LiMgO6RuTi (space group R3); r²SCAN; magnetic moment 0.0 Bohr magnetons per atom
SSn (space group P63mc); G₀W₀@r2SCAN; min. E_g^dir (G0W0, r2SCAN start) 3.29 eV; difference between the direct and fundamental band gaps (G0W0 from r2SCAN) 0.42 eV [measured: SSn (orthorhombic puckered-layer (Pmcn), Pnma): smallest direct gap 1.28 eV (300 K, polarized reflection/transmission)]
KHP2O6 (space group P1); r²SCAN; density 1.80 g/cm^3; cohesive energy E_c 4.84 eV per atom
CsMnCl3 (space group P63/mmc); r2SCAN+rVV10; calculated minimum direct band gap 3.40 eV